Cd3Mg3SSe5 (#156) was studied in PBE+D3, where its average volume per atom equals 26.7 Å³/atom.
Within PET-MAD-S 1.6+D3(BJ) (machine-learned potential), SeS2 (#5) (at a pressure of 1 GPa) is found to have an average volume per atom of 23.9 Å³/atom.
Measurements on unstrained La2O3 (Ia-3) find a volume of 18.62 Å³/atom (diffraction). La2O3 (#191) ((0001) plane strained biaxially by -2%) was studied in r2SCAN, where its average volume per atom equals 22.1 Å³/atom.
Experiment gives unstrained BaMg2Bi2 (P-3m1) a volume of 33.63 Å³/atom (diffraction). Within revPBE+D3(BJ), BaMg2Bi2 (P-3m1) (+2.4% uniaxial strain along [0001]) is found to have an average volume per atom of 34.4 Å³/atom.